Simulation summary

When Ga3AlAs4 (I-42m) is calculated with r2SCAN, the elastic shear modulus is 47 GPa and the E is 116 GPa. When the (100) surface of Fe3Co (P4/mmm) is calculated with RPBE, the RPBE ΔE_ads(*H) is -0.53 eV, the RPBE ΔE_ads(*S) is -2.18 eV and the hydrogen adsorption energy minus sulfur adsorption energy calculated with the RPBE functional is 1.65 eV. We ran r2SCAN+rVV10 on La7In3 (Cmmm) and found that its E_form is -0.42 eV per atom. When MgHf2 (I4/mmm) is calculated with r2SCAN, the net magnetic moment μ is 0.00 μB per atom. We ran r2SCAN+rVV10 on Tb2AgZn(103) surface (P4/mmm) and found that its work function Φ is 3.44 eV. When Sb2AsTe(11-26) surface (R-3m) is calculated with r2SCAN+rVV10, the surface energy σ is 0.34 J/m². When La5CuAg4(110) surface (P4/mmm) is calculated with r2SCAN, the work function Φ is 3.01 eV. We ran HSE06 on ordered Sr0.8Ca0.2O (I4/m) and found that its calculated direct band gap is 4.98 eV, its calculated Eg^SOC is 4.86 eV, its density ρ is 4.75 g/cm3 and its energy above the lowest-energy combination of other phases is 18 meV atom⁻¹. We ran r2SCAN+rVV10 on ordered InSe0.75S0.25 (P63mc) and found that its elastic shear modulus is 16 GPa and its E is 40 GPa. When Mn4N3 (I4/mmm) is calculated with r2SCAN, the net magnetic moment μ is 0.11 μB per atom. When ordered Mg0.6Hg0.4Se (C2) is calculated with r2SCAN+rVV10, the density ρ is 5.32 g/cm3, the energy above the lowest-energy combination of other phases is 34 meV atom⁻¹ and the cohesive energy is 3.00 eV per atom. We ran PBEsol, with the gap widened to HSE06's on rhombohedral aluminum carbide (R-3m) (carriers: electrons) and found that its electronic dielectric constant with a scissor shift to the HSE06 band gap is 7.1 and its ε_static (Eg widened to the HSE06 value) is 15.8. We ran PBEsol on Sc4V23FeGe24 (C2) and found that its E_form is -0.49 eV per atom. When a neutral Ag vacancy in Ag3PbSe4 (I-42m) is calculated with r2SCAN+rVV10, the change in total cell magnetization due to one vacancy is 0.00 μ_B. We ran r2SCAN on BiSb7Te12 (C2/m) and found that its cell volume per atom is 34.5 Å^3/atom. We ran r2SCAN+rVV10 on CdI2-type titanium ditelluride and found that its cell volume per atom is 27.3 Å^3/atom. In experiments on it, the volume is 26.76 Å³/atom (diffraction). When BaSn2 (P-3m1) is calculated with r2SCAN+rVV10, the elongation of the equilibrium crystal habit is 1.08, the flatness of the equilibrium crystal shape is 1, the largest {hkl} Wulff area fraction is 34 %, the Wulff-shape surface energy Σγ_hkl A_hkl/ΣA_hkl is 0.642 J/m², the ΔEf (5 nm particle) is -0.549 eV per atom and the sphericity of the Wulff shape is 0.95. When ReB2-type manganese diboride is calculated with r2SCAN, the E_form is -0.23 eV per atom. As measured, MnB2 (P6/mmm) has a formation enthalpy of -63.4 kJ/mol (at 298 K, by high-temperature solution calorimetry). When CdInSbTe (Pmn21) is calculated with the study of doping limits (r2SCAN, against HSE06's band edges), the p-type doping limit relative to the valence band maximum is 0.00 eV. We ran r2SCAN on the (101) surface of Ba4LaO5 (I4) and found that its surface energy σ is 0.50 J/m². We ran r2SCAN on the (30-31) surface of Zr4Al3 (P6/mmm) and found that its surface energy σ is 1.98 J/m². We ran r2SCAN on Ti2C (P42/mnm) and found that its E_form is -0.73 eV per atom. When NbFe7Co24 (Pm-3m) is calculated with r2SCAN, the elastic shear modulus is 69 GPa and the E is 187 GPa. When Hf3C2Sb(0001) surface (P63/mmc) is calculated with r2SCAN (remark: on the Hf side of (0001), next to Hf), the adsorption energy ΔE_ads of H2 dissociated into neighboring fragments, calculated with r2SCAN is -3.10 eV.